At the PET-OMat-S (machine-learned potential) level, Na5Cd2As3 [I4/mmm, no. 139] shows a stiffness matrix element C44 of 20.40 GPa, an isotropic Poisson ratio (VRH) of 0.246, a polycrystalline longitudinal elastic wave velocity vl of 3.763 km s⁻¹, a transverse wave speed cT in a polycrystalline solid of 2.185 km s⁻¹ and an elastic Debye temperature θD of 248.8 K.
In experiments on Cu (Fm-3m), the C44 is 75.7 GPa (single crystal, 298 K), the Poisson's ratio is 0.35 (fcc), the longitudinal speed of sound is 4700 m/s (typical value), the transverse speed of sound is 2325 m/s (fcc) and the Debye temperature is 343 K (low-temperature value). At the DFT-PBE level, fcc copper shows a stiffness matrix element C44 of 78.29 GPa, an isotropic Poisson ratio (VRH) of 0.338, a polycrystalline longitudinal elastic wave velocity vl of 4.847 km s⁻¹, a transverse wave speed cT in a polycrystalline solid of 2.395 km s⁻¹ and an elastic Debye temperature θD of 349.9 K.
At the PET-OMat-S (machine-learned potential) level, InAlSb2 [P-4m2, no. 115] shows a stiffness matrix element C44 of 29.71 GPa, an isotropic Poisson ratio (VRH) of 0.278, an empirically predicted hardness HV of 3.375 GPa, a polycrystalline longitudinal elastic wave velocity vl of 3.886 km s⁻¹, a transverse wave speed cT in a polycrystalline solid of 2.154 km s⁻¹ and an elastic Debye temperature θD of 222.2 K.
At the MACE-MPA-0 (machine-learned potential) level, BaYAg2O5 [P4/mmm] shows a stiffness matrix element C44 of 13.46 GPa, an isotropic Poisson ratio (VRH) of 0.355, a polycrystalline longitudinal elastic wave velocity vl of 4.390 km s⁻¹, a transverse wave speed cT in a polycrystalline solid of 2.083 km s⁻¹ and an elastic Debye temperature θD of 282.3 K.
In the lab, W (Im-3m) shows a C44 of 151 GPa (bcc, single crystal, 298 K), a Poisson's ratio of 0.27 (polycrystal, 298 K, typical value, isotropic), a longitudinal speed of sound of 5221 m/s, or 5.221 km/s (293 K, annealed), a transverse speed of sound of 2.89 km/s (polycrystal, 295 K) and a Debye temperature of 388 K (bcc, 0 K, calorimetric). At the DFT-PBEsol level, tungsten [Im-3m, no. 229] shows a stiffness matrix element C44 of 152.7 GPa, an isotropic Poisson ratio (VRH) of 0.290, a polycrystalline longitudinal elastic wave velocity vl of 5.247 km s⁻¹, a transverse wave speed cT in a polycrystalline solid of 2.855 km s⁻¹ and an elastic Debye temperature θD of 378.7 K.
According to PET-OMat-S (machine-learned potential), Au4AgPdSn6 [P3m1] has a stiffness matrix element C44 of 23.05 GPa, an isotropic Poisson ratio (VRH) of 0.393, a polycrystalline longitudinal elastic wave velocity vl of 2.973 km s⁻¹, a transverse wave speed cT in a polycrystalline solid of 1.248 km s⁻¹ and an elastic Debye temperature θD of 147.0 K.
According to DFT-PBEsol, HgCd2S2Se [P3m1, no. 156] has a stiffness matrix element C44 of 13.72 GPa.
At the PET-MAD-S 1.6 (machine-learned potential) level, TiTa2NbN4 [R3m, no. 160] shows a stiffness matrix element C44 of 160.3 GPa, an isotropic Poisson ratio (VRH) of 0.312, a polycrystalline longitudinal elastic wave velocity vl of 5.836 km s⁻¹, a transverse wave speed cT in a polycrystalline solid of 3.052 km s⁻¹ and an elastic Debye temperature θD of 464.4 K.
According to PET-MAD-S 1.6+D3(BJ) (machine-learned potential), BiSbI6 [R3, no. 146] has a stiffness matrix element C44 of 6.21 GPa and an isotropic Poisson ratio (VRH) of 0.242.
At the MACE-MPA-0 (machine-learned potential) level, 2H-SiGe shows a stiffness matrix element C44 of 41.86 GPa, an isotropic Poisson ratio (VRH) of 0.249, an empirically predicted hardness HV of 7.011 GPa, a polycrystalline longitudinal elastic wave velocity vl of 6.032 km s⁻¹, a transverse wave speed cT in a polycrystalline solid of 3.485 km s⁻¹ and an elastic Debye temperature θD of 411.9 K.
According to r²SCAN+D3(BJ), Sc2ReO5 [P4/n, no. 85] (remark: doubtful: the cell is unstable against strain in DFT) has a stiffness matrix element C44 of 23.91 GPa, an isotropic Poisson ratio (VRH) of 0.372, a polycrystalline longitudinal elastic wave velocity vl of 5.808 km s⁻¹, a transverse wave speed cT in a polycrystalline solid of 2.619 km s⁻¹ and an elastic Debye temperature θD of 396.4 K.
According to MACE-MPA-0 (machine-learned potential), Mn2HfSnO6 [R3, no. 146] has a stiffness matrix element C44 of 67.95 GPa, an isotropic Poisson ratio (VRH) of 0.327, a polycrystalline longitudinal elastic wave velocity vl of 6.293 km s⁻¹, a transverse wave speed cT in a polycrystalline solid of 3.194 km s⁻¹ and an elastic Debye temperature θD of 457.9 K.
At the GFN1-xTB (tight binding) level, Ga2PAs [P3m1, no. 156] shows a stiffness matrix element C44 of 28.91 GPa, an isotropic Poisson ratio (VRH) of 0.280, an empirically predicted hardness HV of 4.894 GPa, a polycrystalline longitudinal elastic wave velocity vl of 4.915 km s⁻¹, a transverse wave speed cT in a polycrystalline solid of 2.719 km s⁻¹ and an elastic Debye temperature θD of 316.1 K.
At the rigid-ion Morse (force field) level, Ba4CaSn5O15 [P4/mmm] shows a stiffness matrix element C44 of 90.31 GPa, an isotropic Poisson ratio (VRH) of 0.255, a polycrystalline longitudinal elastic wave velocity vl of 6.349 km s⁻¹, a transverse wave speed cT in a polycrystalline solid of 3.642 km s⁻¹ and an elastic Debye temperature θD of 501.9 K.
At the PET-OMat-S (machine-learned potential) level, Co2RuSi6 [P-3m1, no. 164] shows a stiffness matrix element C44 of 66.41 GPa.
At the MACE-MPA-0 (machine-learned potential) level, Ba2TaOsO6 [P4/mmm, no. 123] shows a stiffness matrix element C44 of 73.42 GPa, an isotropic Poisson ratio (VRH) of 0.324, a polycrystalline longitudinal elastic wave velocity vl of 5.390 km s⁻¹, a transverse wave speed cT in a polycrystalline solid of 2.753 km s⁻¹ and an elastic Debye temperature θD of 381.8 K.
At the MACE-MPA-0 (machine-learned potential) level, RuCoNiGe6 [P3m1, no. 156] shows a stiffness matrix element C44 of 33.91 GPa.
According to PBEsol+D3, MgBe2As2 [P-3m1, no. 164] (constrained to the MgBe2P2 lattice) (remark: doubtful) has a stiffness matrix element C44 of 32.32 GPa, an isotropic Poisson ratio (VRH) of 0.310, a polycrystalline longitudinal elastic wave velocity vl of 6.641 km s⁻¹, a transverse wave speed cT in a polycrystalline solid of 3.482 km s⁻¹ and an elastic Debye temperature θD of 483.6 K.
At the MACE-MPA-0 (machine-learned potential) level, ZrMn4Al8 [I4/mmm, no. 139] shows a stiffness matrix element C44 of 62.82 GPa.
At the DFT-PBEsol level, Pt3Al [Pm-3m, no. 221] shows a stiffness matrix element C44 of 130.6 GPa, an isotropic Poisson ratio (VRH) of 0.315, a polycrystalline longitudinal elastic wave velocity vl of 4.772 km s⁻¹, a transverse wave speed cT in a polycrystalline solid of 2.482 km s⁻¹ and an elastic Debye temperature θD of 339.0 K.
At the PET-MAD-S 1.6+D3(BJ) (machine-learned potential) level, WMoO4 [P-6m2] shows a stiffness matrix element C44 of 10.05 GPa and an isotropic Poisson ratio (VRH) of 0.226.
According to PET-MAD-S 1.6 (machine-learned potential), HfZr3N4 [P4/mmm, no. 123] has a stiffness matrix element C44 of 97.71 GPa.
At the MACE-MPA-0 (machine-learned potential) level, CoPtCu [P3m1, no. 156] shows a stiffness matrix element C44 of 58.51 GPa, an isotropic Poisson ratio (VRH) of 0.324, a polycrystalline longitudinal elastic wave velocity vl of 4.610 km s⁻¹, a transverse wave speed cT in a polycrystalline solid of 2.353 km s⁻¹ and an elastic Debye temperature θD of 331.7 K.
At the SevenNet-0 (machine-learned potential) level, Sn3Si5 [R3m, no. 160] shows a stiffness matrix element C44 of 18.41 GPa.